First-principles data

When KAs2 (space group C2/m) is calculated with r2SCAN meta-GGA, the theoretical maximum gap around the Fermi energy is 0.727 eV and the theoretical energy separation between the highest filled and lowest empty states is 0.727 eV.
Measurements on undoped CaSnO3 (R-3) find a band gap of 4.4 eV (powder, optical absorption). When a substitutional Ag impurity at the Ca site in ilmenite-type calcium tin oxide (on 1 of 8 sublattice sites) is calculated with HSE06 hybrid DFT, the theoretical maximum gap around the Fermi energy is 2.548 eV, the theoretical energy separation between the highest filled and lowest empty states is 1.105 eV, the net spin magnetic moment per cell is 1 Bohr magnetons and the highest spin magnetic moment among all atomic sites is 0.479 Bohr magnetons.
When In4Cu3AgTe8 (space group P1) is calculated with GW (G₀W₀@r2SCAN), the theoretical maximum gap around the Fermi energy is 0.515 eV and the theoretical energy separation between the highest filled and lowest empty states is 0.515 eV.
We ran RS-DDH on a neutral vacant K site in CuKS (space group P6_3/mmc) (24-atom simulation cell) (remark: doubtful: the moment doesn't fit the electron count, so bands are partly filled on this k-mesh) and found that its theoretical maximum gap around the Fermi energy is 1.396 eV, its theoretical energy separation between the highest filled and lowest empty states is 0.000 eV, its net spin magnetic moment per cell is 0.500 Bohr magnetons and its highest spin magnetic moment among all atomic sites is 0.033 Bohr magnetons.
We ran HISS on a neutral S antisite on the Se site in SnPb3S3Se (space group R3m) (32-atom simulation cell) (remark: doubtful: the cells may differ in a second way, such as a distortion that only some of them made, so their differences needn't come from the stated change) and found that its theoretical maximum gap around the Fermi energy is 0.782 eV and its theoretical energy separation between the highest filled and lowest empty states is 0.782 eV.
We ran HSE06+D3(BJ) on a neutral vacant O site (2-fold site) in CaP2O4H4 (space group C2/c) (44-atom simulation cell) and found that its theoretical maximum gap around the Fermi energy is 5.316 eV and its theoretical energy separation between the highest filled and lowest empty states is 5.316 eV.
We ran HSE06 hybrid DFT on a substitutional Rb impurity at the K site in KIBr6 (space group C2/m) (on 1 of 4 sublattice sites) and found that its theoretical maximum gap around the Fermi energy is 2.323 eV and its theoretical energy separation between the highest filled and lowest empty states is 2.323 eV.
We ran r2SCANh on a neutral Al antisite on the B site in AlGa4BP6 (space group P3m1) (48-atom simulation cell) and found that its theoretical maximum gap around the Fermi energy is 1.400 eV and its theoretical energy separation between the highest filled and lowest empty states is 1.400 eV.
Experiment gives undoped PtS (tetragonal, B17, P42/mmc) an optical gap of 0.8 eV (polycrystal). When a substitutional Ir impurity at the Pt site (site 1 of 3) in platinum monosulfide (space group P4_2/m) (on 1 of 16 sublattice sites) is calculated with HSE06 hybrid DFT, the theoretical maximum gap around the Fermi energy is 1.139 eV, the theoretical energy separation between the highest filled and lowest empty states is 1.139 eV, the net spin magnetic moment per cell is 1 Bohr magnetons and the highest spin magnetic moment among all atomic sites is 0.674 Bohr magnetons.
When a substitutional Se impurity at the Te site (site 1 of 2) in ordered Mg0.5Cd0.5Te (space group Pmc2_1) (6.25% Se substitution) is calculated with SOGGA11-X, the theoretical maximum gap around the Fermi energy is 3.986 eV and the theoretical energy separation between the highest filled and lowest empty states is 3.986 eV.
We ran SCAN on stannite copper zinc tin sulfide and found that its theoretical maximum gap around the Fermi energy is 0.297 eV and its theoretical energy separation between the highest filled and lowest empty states is 0.297 eV.
In experiments on Ga2O3 (R-3c), the band gap is 5.1 eV (α, corundum). When α-Ga2O3 (space group R-3c) is calculated with evGW0@r2SCAN, the theoretical maximum gap around the Fermi energy is 5.080 eV and the theoretical energy separation between the highest filled and lowest empty states is 5.080 eV.